HISS gives the neutral point defect V(S) (site 2 of 2) in ordered Hg₀.₂Zn₀.₈S₀.₄Te₀.₆ (R3m) (40-atom cell) a theoretical largest Eg near the Fermi energy of 0.948 eV and a theoretical HOMO-LUMO energy gap ΔEHL of 0.948 eV.
DFT-LDA predicts that P substituting for S (site 3 of 4) in HgZn3S4 (Pm) (1 in 16) has a theoretical largest Eg near the Fermi energy of 0.940 eV and a theoretical HOMO-LUMO energy gap ΔEHL of 0.000 eV.
r²SCAN predicts that the point defect Al(Si) in BaSiSe₃ (C2/m) (1 in 8) has a theoretical largest Eg near the Fermi energy of 2.500 eV and a theoretical HOMO-LUMO energy gap ΔEHL of 0.000 eV.
B3LYP gives the point defect S(O) in AcOH (F4̄3m) (1 in 8) a theoretical largest Eg near the Fermi energy of 4.895 eV and a theoretical HOMO-LUMO energy gap ΔEHL of 4.895 eV.
HSE gives ordered Mg₀.₅Hg₀.₅SnAs₂ (I4̄) a theoretical largest Eg near the Fermi energy of 0.396 eV and a theoretical HOMO-LUMO energy gap ΔEHL of 0.396 eV.
evGW@r2SCAN gives the neutral point defect V(S) (site 1 of 2) in Sb₆S₂Se₄Te₃ (P1) (30-atom cell) (remark: doubtful) a theoretical largest Eg near the Fermi energy of 0.291 eV and a theoretical HOMO-LUMO energy gap ΔEHL of 0.291 eV.
HSE gives the point defect Se(Sb) in CsSnSb (P3m1) (1 in 9) (remark: doubtful) a theoretical largest Eg near the Fermi energy of 0.307 eV, a net spin magnetization integrated over the cell of 0.500 μB and a largest local magnetic moment (spin contribution) of 0.034 μB.
HSE gives the neutral point defect V(Na) (site 2 of 2) in Na₂CdSnCl₆ (R3) (40-atom cell) a theoretical largest Eg near the Fermi energy of 3.260 eV and a theoretical HOMO-LUMO energy gap ΔEHL of 0.000 eV.
HSE predicts that a sheet of GeP has a theoretical largest Eg near the Fermi energy of 1.999 eV and a theoretical HOMO-LUMO energy gap ΔEHL of 1.999 eV.
HSE gives the point defect Nb(Sn) in TlHSnF₆ (P1) (1 in 4) a theoretical largest Eg near the Fermi energy of 2.946 eV, a theoretical HOMO-LUMO energy gap ΔEHL of 2.225 eV, a net spin magnetization integrated over the cell of 1 μB and a largest local magnetic moment (spin contribution) of 0.808 μB.
HSE predicts that the neutral point defect V(Te) in Cd₃STe₂ (Imm2) (30-atom cell) has a theoretical largest Eg near the Fermi energy of 1.696 eV and a theoretical HOMO-LUMO energy gap ΔEHL of 1.696 eV.
HSE predicts that the neutral point defect V(U) in alpha-UO₃ (P3̄m1) (36-atom cell) (remark: doubtful) has a theoretical largest Eg near the Fermi energy of 2.296 eV. As measured, UO3 (P-3m1) has a band gap of 2.26 eV (film, UV-vis spectroscopy).
HSE12 predicts that a neutral In-on-Ga antisite (site 5 of 6) in InGa6Sb7 (Cm) (42-atom cell) has a theoretical largest Eg near the Fermi energy of 0.727 eV and a theoretical HOMO-LUMO energy gap ΔEHL of 0.727 eV.
HSE predicts that O substituting for F (next to 8 F, 1 La, 1 Na and 2 Sr) in NaSrLaF6 (P3) (16.7% O) has a theoretical largest Eg near the Fermi energy of 3.889 eV, a theoretical HOMO-LUMO energy gap ΔEHL of 3.534 eV, a net spin magnetization integrated over the cell of 1 μB and a largest local magnetic moment (spin contribution) of 0.915 μB.
vdW-DF-cx predicts that the point defect Se(Sb) in Ca₃NSb (P6₃/mmc) (1 in 6) has a theoretical largest Eg near the Fermi energy of 0.711 eV and a theoretical HOMO-LUMO energy gap ΔEHL of 0.000 eV.
DFT-LDA gives the point defect In(Sn) in TlSn₂Br₅ (Fmmm) (1 in 8) (remark: doubtful: the moment doesn't fit the electron count, so bands are partly filled on this k-mesh) a theoretical largest Eg near the Fermi energy of 1.341 eV and a theoretical HOMO-LUMO energy gap ΔEHL of 0.035 eV.